First-principles data

DD-r²SCANH gives tetragonal In$_{5}$AuS$_{4}$Se$_{4}$ [P$\bar{4}$2m] a calculated direct gap E$_{g}$,dir of 1.285 eV.
HSE06 gives tetragonal TiCu$_{2}$Ag$_{2}$Te$_{4}$ [I$\bar{4}$2m] a calculated direct gap E$_{g}$,dir of 1.790 eV.
M05-2X predicts that orthorhombic KCsS$_{2}$ [Imm2] has a calculated direct gap E$_{g}$,dir of 5.073 eV.
mTASK predicts that Ag3SbSe3 [R3c] (on the lattice of Ag3SbS3) has a calculated direct gap E$_{g}$,dir of 1.545 eV.
HSE06 predicts that rhombohedral Mg$_{3}$CdO$_{4}$ [R$\bar{3}$m] has a calculated direct gap E$_{g}$,dir of 4.027 eV.
M06 predicts that trigonal In$_{4}$P$_{3}$As [P3m1] has a calculated direct gap E$_{g}$,dir of 1.282 eV.
HSE06 predicts that rhombohedral Zn$_{3}$Cd$_{4}$S$_{5}$Te$_{2}$ [R3m] has a calculated direct gap E$_{g}$,dir of 0.514 eV and a harmonic mean of the directional hole effective masses of 0.335 m₀.
evGW@r²SCAN predicts that Na4BaSb2 [R-3m] has a calculated direct gap E$_{g}$,dir of 1.878 eV.
LDA gives tetrarooseveltite (BiAsO$_{4}$) a calculated direct gap E$_{g}$,dir of 3.144 eV.
HISS gives monoclinic MgAg$_{2}$GeSe$_{2}$Te$_{2}$ [C2] (at the lattice parameters of Ag$_{2}$CdGeSe$_{2}$Te$_{2}$) a calculated direct gap E$_{g}$,dir of 1.412 eV.
HSE06 gives orthorhombic Cd$_{3}$MgTe$_{4}$ [Amm2] a calculated direct gap E$_{g}$,dir of 1.876 eV.
PBEsol0 gives rhombohedral IrNaTe$_{2}$ [R3m] a calculated direct gap E$_{g}$,dir of 2.119 eV.
DD-RSH-CAM gives CaTiN2 [I-42d] (on the lattice of CaSnN2) a calculated direct gap E$_{g}$,dir of 4.069 eV.
DD-r²SCANH predicts that rhombohedral HgCd$_{3}$Se$_{4}$ [R3m] has a calculated direct gap E$_{g}$,dir of 1.017 eV.
RS-DDH gives Zn2CdHgS3Se [Pm] (-1.2% biaxial strain in the (001) plane) a calculated direct gap E$_{g}$,dir of 1.633 eV.
GW (G0W0 from r²SCAN) gives Mg2ZnO3 [Immm] a calculated direct gap E$_{g}$,dir of 5.915 eV.
PBE0 predicts that orthorhombic PtPd$_{2}$Cs$_{2}$Se$_{4}$ [Fmmm] ((010) plane strained biaxially by +1.5%, remaining dimensions unchanged) has a calculated direct gap E$_{g}$,dir of 2.827 eV.
PBEsol predicts that orthorhombic Hf$_{2}$N$_{2}$Se [Immm] has a calculated direct gap E$_{g}$,dir of 1.843 eV.
TASK predicts that Cd4SSe3 [R3m] (+2% biaxial strain in the (0001) plane) has a calculated direct gap E$_{g}$,dir of 1.962 eV.
DSH+SOC predicts that triclinic CuC$_{2}$NH$_{2}$Br [P$\bar{1}$] (ε$_{biax}$ = +2.4% in the (010) plane) has a calculated direct gap E$_{g}$,dir of 3.910 eV.
HSE06 gives rhombohedral SnY$_{2}$CaO$_{6}$ [R3] (ε$_{biax}$ = +3% in the (10$\bar{1}$0) plane) a calculated direct gap E$_{g}$,dir of 5.199 eV, an E$_{strain}$ of 16.44 meV atom⁻¹ and a mean in-plane stress σ$_{∥}$ (positive = tensile) of 6.215 GPa.
HSE06 predicts that ZnSe [P63/mmc] (remark: doubtful) has a calculated direct gap E$_{g}$,dir of 1.765 eV. Experimentally, ZnSe (F-43m) has a band gap of 2.6 eV (0 K).
GW (G0W0 from HSE06) gives monoclinic VScO$_{4}$ [C2/m] a calculated direct gap E$_{g}$,dir of 4.655 eV. When VScO4 (I41/amd) is measured, the optical gap is 3.49 eV (77 K, lowest band of the luminescence excitation spectrum).
HSE06 predicts that KTaO3 [Pm-3m] (+1.2% shear strain between [110] and [001]) has a calculated direct gap E$_{g}$,dir of 4.127 eV. Experiment gives unstrained KTaO3 (Pm-3m) a smallest direct gap of 4.35 eV (single crystal, spectroscopic ellipsometry).